Formula & Space group & Case & Method & Remark & Result & expt. \\
\hline
tetragonal BiOI & P4/nmm & - & HSEsol & the highest of several in any direction & long-wavelength LO phonon frequency ωLO 518 cm^-1 & - \\
fluorite-type AuGa₂ & - & - & HSEsol & - & compression modulus 96 GPa & - \\
cubic BaO₃Zr & #221 & - & SCAN & the highest polar mode's & zone-center TO phonon frequency 495 cm^-1 & - \\
calcite CaCO3 & R-3c & - & vdW-DF-cx & - & calculated lowest direct bandgap 5.17 eV & - \\
trigonal Br₉Cs₃Sb₂ & #164 & - & r2SCAN & - & ΔHf -1.35 eV per atom & - \\
orthorhombic Ag₂I₃O₁₁V & #61 & - & r²SCAN0 & - & V/N 14.3 Å³/atom & - \\
FLi & - & - & r²SCAN+D4 & - & ε(0) 8.3 & static permittivity = 9.27 (293 K, at 1 MHz) \\
alpha-CoI₂ & - & - & r²SCANh & - & ΔHf -0.47 eV per atom & formation enthalpy = -88.7 kJ/mol (298 K) \\
skutterudite CoAs3 & Im-3 & - & PBE & - & compression modulus 114 GPa & bulk modulus = 101 GPa (skutterudite) \\
tetragonal BiBrO & - & - & MS2 & - & ΔHf -1.15 eV per atom & formation enthalpy = -297 kJ/mol, or -1.03 eV/atom \\
ilmenite NaBiO3 & R-3 & - & PBEsol & - & ΔHf -1.21 eV per atom & - \\
rhombohedral B₆BrK₃O₁₀ & #160 & - & SCAN & - & V/N 13.0 Å³/atom & volume = 13.08 Å³/atom (293 K, diffraction) \\
hexagonal perovskite Ba₅Nb₄O₁₅ & - & - & revPBE & - & V/N 15.1 Å³/atom & volume = 14.28 Å³/atom (298 K, diffraction) \\
AlB2-type MgB2 & P6/mmm & - & LDA & - & orientation-averaged shear modulus G 128 GPa; E_iso 303 GPa; Poisson's ratio (polycrystalline average) 0.184; C11 452 GPa; C12 66.3 GPa; C13 41.9 GPa & shear modulus = 115.6 GPa (polycrystal, 295 K, resonant ultrasound spectroscopy), Young's modulus = 272.5 GPa (ceramic, resonant ultrasound spectroscopy), Poisson's ratio = 0.183 (ceramic, resonant ultrasound spectroscopy) \\
orthorhombic PS₄Tl₃ & #62 & - & LAK & - & calculated E_gap 2.75 eV & band gap = 2.0 eV (from S K emission and absorption edges, error 0.2 eV, X-ray emission and absorption) \\
monoclinic Ba₂O₁₅P₅Rb & #7 & - & vdW-DF-cx & - & lattice constant a 8.702 Å; length of lattice vector b 7.310 Å; unit-cell edge length c 13.894 Å; interaxial angle β 128.55 degrees & - \\
galena (PbS) & #225 & structure relaxed with r2SCAN+rVV10 & G0W0@r²SCAN & - & calculated lowest direct bandgap 0.92 eV & smallest direct gap = 0.41 eV (rocksalt, 300 K) \\
monoclinic GeS₃Sn & #14 & - & rVV10 & - & calculated E_gap 1.16 eV & band gap = 2.23 eV \\
hexagonal Sn₃Zr₅ & #193 & - & BLYP & - & V/N 23.9 Å³/atom & - \\
orpiment (As2S3) & P21/c & - & rVV10 & - & V/N 23.8 Å³/atom & volume = 23.14 Å³/atom (diffraction) \\
tetragonal EuGe₃Ir & #107 & - & B3LYP & - & orientation-averaged shear modulus G 38.5 GPa; E_iso 100 GPa; Poisson's ratio (polycrystalline average) 0.298; C11 147 GPa; C12 40.5 GPa; C13 54.9 GPa & - \\
Lu5Ge3 & P63/mcm & - & r²SCAN0 & - & ΔHf -0.90 eV per atom & formation enthalpy = -745 kJ/mol (give or take 0.023, at 298 K) \\
ReB4 & P63/mmc & - & PBE, Reuss's bound, as under hydrostatic pressure & - & compression modulus 301 GPa & - \\
cubic Laves phase Rh₂Sm & - & - & HSE06 & - & lattice constant a 7.528 Å & a = 7.492 Å (MgCu2 type, Rh-rich) \\